Simulation summary

PBEsol run on La2LuAlO6 (R-3) finished: static dielectric constant = 34
rVV10 run on Al4Te3S (Cm) finished: directional harmonic mean hole mass ⟨1/m_h*⟩⁻¹ = 0.412 m_e, isotropic shear modulus μ (Hill approximation) = 14.28 GPa, Young's modulus E in the Hill approximation = 36.21 GPa, ω_max(Γ) of the simulation cell = 430.0 1/cm, enthalpy of mixing ΔH_mix from the P-3m1 end members AlTe and AlS = 40.46 meV per atom, Poisson's ratio ν_H in the Hill approximation = 0.268
r²SCAN run on Ni2B (I4/mcm, tetragonal), uniaxially strained by -1.2% along [001] finished: lattice parameter a = 4.944 Å, c-axis lattice parameter = 4.163 Å, density ρ = 8.367 g/cm^3, mean nearest-neighbor separation = 2.103 Å, shortest bond length from Ni to its first coordination sphere = 2.114 Å, longest Ni bond length in the first coordination shell = 2.663 Å [measured: unstrained Ni2B (I4/mcm): a = 4.992, c = 4.247 Å, density 7.9 g/cm³ (298 K)]
HSE06 run on HgGa4P4Te (R3m) finished: computed energy gap = 0.4 eV
HISS+SOC run on In2CdGeAs4 (I-42m, tetragonal) finished: m_e* = 0.05 m_e
DD-PBE0 run on Zn5CdMgTe7 (R3m, rhombohedral) finished: computed energy gap = 1.7 eV
PBEsol run on Pb2RbCsI6 (Pmn2_1, orthorhombic) finished: mean Rb–neighbor distance (9 nearest neighbors) = 3.850 Å
r²SCAN run on AlNi5 (Cmmm, orthorhombic), uniaxially strained by -1.5% along [001] finished: longest Ni bond length in the first coordination shell = 2.517 Å, average Poisson strain = 0.583 %
SevenNet-0+D3(BJ) (machine-learned potential) run on AlBN2 (P-4m2, tetragonal) finished: volume = 8 Å3/atom
r²SCAN+SOC run on ZnAgCa2 (P4/mmm, tetragonal) (remark: doubtful) finished: mean Fermi velocity ⟨v_F⟩ = 5.422 10⁵ m/s
PET-OMat-S (machine-learned potential) run on Cd4Zn2Se5Te (P3m1), at 2 GPa (remark: without LO-TO splitting) finished: highest Γ-point phonon frequency = 217 1/cm
MACE-MPA-0 (machine-learned potential) run on AlNiLa (C2/m, monoclinic) finished: min. optical phonon freq. at Γ (imag. as negative) = 64.23 1/cm
SevenNet-0 (machine-learned potential) run on Al3Au2PtTi2Hf (Amm2, orthorhombic) finished: volume = 17 Å3/atom
N12 run on B1 SrO, sheared by +3.6% between the [001] and [110] axes finished: min. optical phonon freq. at Γ (imag. as negative) = 198.6 1/cm
PBEsol run on AlIn3NAs3 (Cm, monoclinic), using the In3AlNP3 cell parameters (remark: without LO-TO splitting) finished: highest Γ-point phonon frequency = 507 1/cm
DD-r²SCANH+SOC run on Rb2K2Sr3CaSb4 (Fmm2) finished: computed energy gap = 2.4 eV
rVV10 run on PbSn2GeSe8 (P2/m, monoclinic), sheared by +1.5% between the [100] and [010] axes finished: mean nearest-neighbor separation = 2.797 Å, shortest bond length from Sn to its first coordination sphere = 2.778 Å, longest Sn bond length in the first coordination shell = 2.875 Å
PBEsol on HSE06 bands+SOC run on antifluorite Mg2Si finished: isotropic average of the electron mobility at T = 300 K = 548.5 cm2/V·s, 300 K hole mobility μ_p, avg. over crystal directions = 165.3 cm2/V·s [measured: electron mobility 350 cm²/(V s) (single crystal, 300 K, Hall mobility), hole mobility 70 cm²/(V s) (antifluorite, 298 K)]
PBEsol run on HgMgS2 (R-3m, rhombohedral), +1% (0001) biaxial strain finished: strain energy per atom = 1.014 meV per atom, average in-plane stress (tensile positive) = 0.669 GPa
r²SCAN run on AlMgCa (Imma, orthorhombic) finished: volume = 24 Å3/atom
mBEEF run on TaAs2 (C2/m, monoclinic) finished: volume = 17 Å3/atom
optB88-vdW run on ScSbS2F2 (Pmn2_1, orthorhombic) finished: formation energy from the elements = -2.3 eV/atom
PBEsol run on LaNi3Zn2 (P6/mmm) finished: computed energy gap = 0.0 eV
PET-OMat-S (machine-learned potential) run on AlV5 (Cmmm, orthorhombic) finished: isotropic shear modulus μ (Hill approximation) = 56.31 GPa, Young's modulus E in the Hill approximation = 151.4 GPa, Poisson's ratio ν_H in the Hill approximation = 0.344, isotropic aggregate V_P = 6.464 km s⁻¹, aggregate shear-wave velocity V_S = 3.151 km s⁻¹, elastic Debye temperature θ_D = 439.9 K
MACE-MPA-0 (machine-learned potential) run on VMoCr2N4 (P3m1, trigonal), +0.8% (0001) biaxial strain (remark: without LO-TO splitting) finished: highest Γ-point phonon frequency = 539 1/cm
r²SCAN run on V3Mo2Rh (P4/mmm), on the lattice of Ta3Mo2Rh finished: mean nearest-neighbor separation = 2.744 Å, ⟨d⟩ from the V site to its 14 NNs = 2.958 Å
HISS run on Al4SbP3 (P2_1, monoclinic) finished: volume = 20 Å3/atom
PET-OMAD-S (machine-learned potential) run on YHfB4 (P6/mmm), 2 + 2 superlattice finished: formation energy from the elements = -0.8 eV/atom
DD-RSH-CAM run on SnPb3O6 (R-3, rhombohedral) finished: computed energy gap = 2.1 eV
HSE06 run on Zr6Zn2AlIn3 (I4mm) finished: volume = 20 Å3/atom
PBEsol+DMFT run on Co2CaSi2 (I4/mmm, tetragonal) finished: highest long-lived on-site d-electron moment in the paramagnetic (PM) phase = 0.078 μ_B, maximum instantaneous local moment of a d shell = 1.350 μ_B, quasiparticle mass enhancement factor m*/m_b = 1.214
HSE06 run on CrCu2S4 (I-42m, tetragonal) finished: computed E_g (direct) = 1.439 eV